First-principles data

Q: What does r²SCAN give for monoclinic Mg₂V₄O₉ in #15?
A: The maximum local moment m_max is 1.19 μB, the Js is 0.47 T, the abs(P(EF)) is 100 % and the energy change from FM to the most stable non-FM ordering is 19 meV per magnetic atom.

Task: estimate the r²SCAN result for U2NiC2 in I4/mmm.
Answer: formation enthalpy -0.28 eV/atom

Task: estimate the r²SCAN result for cubic TiCoRuGa in #216.
Answer: net magnetization 0.00 μ_B/atom

Q: What does r²SCAN+rVV10 give for the cubic Rb₂Pb₂O₃ (100) surface in #199?
A: The γ_surf is 0.53 J/m^2.

Q: What does r²SCAN give for trigonal dititanium nitride in #162?
A: The mean atomic volume is 12.2 Å3/atom.
Experimentally, Ti2N (I41/amd) has a volume of 12.58 Å³/atom (diffraction).

Task: estimate the r²SCAN+rVV10 result for the (001) surface of MgPTe3 in C2/m.
Answer: VBM depth below vacuum 5.52 eV

Q: What does r²SCAN give for Li4Ti11O24 in P1?
A: The formation enthalpy is -3.15 eV/atom.

Q: What does r²SCAN give for neutral Vac_N in hexagonal Zr₂CdN in #194?
A: The change in total cell magnetization due to one vacancy is 0.00 μB.

Q: What does r²SCAN+U give for monoclinic MgCo₇B₁₆O₃₂ in #5?
A: The formation enthalpy is -2.33 eV/atom.

Task: estimate the r²SCAN result for the monoclinic AgPdO₂ (10-1) surface in #10 (remark: may be polar).
Answer: γ_surf 0.78 J/m^2

Q: What does HSE give for tetragonal ordered ZnSn₀.₅Si₀.₅P₂ in #82?
A: The hole Fermi surface complexity factor (HSE06) is 1.7, the HSE06 hole effective mass along the lightest direction is 0.55 m₀, the HSE06 hole effective mass along the heaviest direction is 0.57 m₀, the min[E_VB1(k) − E_VB2(k)] for the top two valence bands near the VBM (HSE06) is 0.03 eV, the assured hole complexity factor calculated with the HSE06 hybrid functional is 1.7 and the assured hole density-of-states effective mass (HSE06) is 0.78 m₀.

Task: estimate the r²SCAN result for trigonal Li₃Ni₄Si₂ in #164.
Answer: net magnetization 0.00 μ_B/atom

Q: What does r²SCAN+rVV10 give for monoclinic barium tungstate in #14?
A: The mean atomic volume is 14.5 Å3/atom.

Q: What does an optimally tuned hybrid (PBE-based, with a spin-orbit correction) give for rhombohedral Sr₆P₃N in #148?
A: The calculated difference between the minimum direct gap and the fundamental gap with the optimally tuned hybrid functional is 0.21 eV.

Q: What does r²SCAN+rVV10 give for hexagonal Ti₃Se₄ in #176?
A: The formation enthalpy is -1.37 eV/atom.

Task: estimate the HSE06 with spin-orbit coupling where it matters, at 300 K result for BaZrN2 in P4/nmm.
Answer: HSE06 hole DOS mass 0.88 m₀

Task: estimate the r²SCAN result for Sᵢ in monoclinic CaAu₃Ga₃ in #11 (remark: with one Au atom pushed out of its site, with the framework broken).
Answer: single-atom sulfur binding energy in the host 0.41 eV

Task: estimate the r²SCAN result for the monoclinic SrLaNiRuO₆ (111) surface in #8.
Answer: γ_surf 1.35 J/m^2

Task: estimate the HSE result for CoHg8As7P8 in P1.
Answer: calculated Eg 0.30 eV

Q: What does r²SCAN give for ZrSn2 in Fddd?
A: The rigidity modulus is 61 GPa and the Young's modulus is 151 GPa.

Q: What does r²SCAN give for tetragonal NiZn₄ in #87?
A: The net magnetization is 0.00 μ_B/atom.

Task: estimate the r²SCAN result for the monoclinic Fe₅Ni₇ (312) surface in #12.
Answer: CO adsorption energy (r2SCAN) -1.58 eV

Task: estimate the r²SCAN+rVV10 result for monoclinic NaGeNbO₅ in #14.
Answer: net magnetization 0.00 μ_B/atom

Q: What does r²SCAN give for rhombohedral Hf₄BN₂ in #166?
A: The ρ is 12.79 g/cm³, the energy relative to the most stable decomposition products is 72 meV atom⁻¹, the E_coh is 7.26 eV/atom and the N(EF) is 0.36 per eV per atom.